Computed values

| Crystal | Symmetry | Case | observed | Method | Remark | Result |
|---|---|---|---|---|---|---|
| HfNbV2O8 | P2 | no spin | - | DFT (PBE) | doubtful | density of states within about 0.4 eV of the Fermi level 0.784 states/eV per atom |
| ordered Cd$_{0.8}$Hg$_{0.2}$S | Imm2 | +2% (001) biaxial strain | - | Stillinger-Weber (force field) | without LO-TO splitting | top optical phonon 375 cm-1 |
| TiGeSiO6 | P2 | -3.6% uniaxial strain along [001], other dimensions held | - | mBJ | doubtful | mean electron mass 6.47 m_e |
| GaBAs$_{2}$ | P$\bar{4}$m2 | - | - | PET-OMAD-S (machine-learned potential) | - | volume 17.8 Å³/atom |
| Mg$_{10}$TlAs | Amm2 | with the lattice vectors of Mg$_{10}$AlAs | - | DFT (PBE) | - | density of states within about 0.4 eV of the Fermi level 0.379 states/eV per atom |
| zinc metastannate | R32 | +2% (0001) biaxial strain | unstrained ZnSnO3 (R-3): band gap = 3.7 eV (powder, optical absorption) | HSE06@PBE | - | theoretical band gap 2.83 eV |
| MnNbVO6 | R3 | - | - | r2SCAN meta-GGA | - | largest spin moment on one atom 4.580 μB |
| Zr$_{2}$CN | P4/mmm | - | - | PET-OMat-S (machine-learned potential) | - | volume 12.6 Å³/atom |
| LiPtIn$_{2}$ | Fm$\bar{3}$m | - | - | vdW-DF | - | elastic constant C44 37.84 GPa; Poisson's ratio (Hill average) 0.359; longitudinal speed of sound in a polycrystal 3.197 km/s; transverse speed of sound in a polycrystal 1.500 km/s; elastic Debye temperature 187.0 K |
| HfZr$_{2}$NbO$_{8}$ | P$\bar{4}$m2 | pressure: 12 GPa | - | DFT (PBE) | - | volume 10.6 Å³/atom |
| In$_{2}$Cd | I4/mmm | - | - | DFT-LDA | doubtful | mean Fermi velocity 12.44 10⁵ m/s |
| WMo$_{2}$VS$_{8}$ | Pmm2 | - | - | GFN1-xTB (tight binding) | doubtful: it relaxed to a cell whose proportions differ from the given one's by over 8%; without LO-TO splitting | top optical phonon 412 cm-1 |